We ran DFT-PBE on rhombohedral FeNi (101̄0) [R3̄m, #166] (4.4 Å thick film) and found that its mean distance to the nearest neighbour is 2.413 Å, its distance between the film's outermost nuclei is 3.362 Å and its shortest distance between two atoms is 2.364 Å.

When SnS2 (P63mc) is measured, the band gap is 2.22 eV (4-layer polytype, optical absorption). When 4H-SnS₂ is calculated with PBE+D3(BJ), the calculated band gap is 1.07 eV.

When orthorhombic Na₄SbVAs₄ (010) [I222, #23] (10.5 Å thick film) is calculated with DFT-PBE, the work function is 3.72 eV.

We ran DFT (LDA) on orthorhombic MoWO₆ [Pmn2₁, #31] and found that its calculated smallest direct gap is 2.098 eV.

When monoclinic Al₃Cu (010) [C2/m, #12] (7.0 Å thick film) is calculated with DFT-r2SCAN, the calculated band gap is 0.00 eV.

Experimentally, bulk TaLiO3 (R3c) has a smallest direct gap of 4.9 eV (298 K). We ran DFT-PBE on LiNbO3-type TaLiO₃ (112̄0) (7.7 Å thick film) and found that its calculated smallest direct gap is 2.957 eV.

We ran PET-OMat-S (machine-learned potential) on CoPd2Ni [Pmmm] and found that its energy of formation is 0.04 eV per atom.

We ran DFT-PBEsol on substitutional Au on the Ni site (next to 3 Al and 9 Ni) in rhombohedral Al₄Ni₃ [R3̄m, #166] (16.7% Au doping) and found that its density of states within about 0.4 eV of the Fermi level is 0.515 states/eV per atom.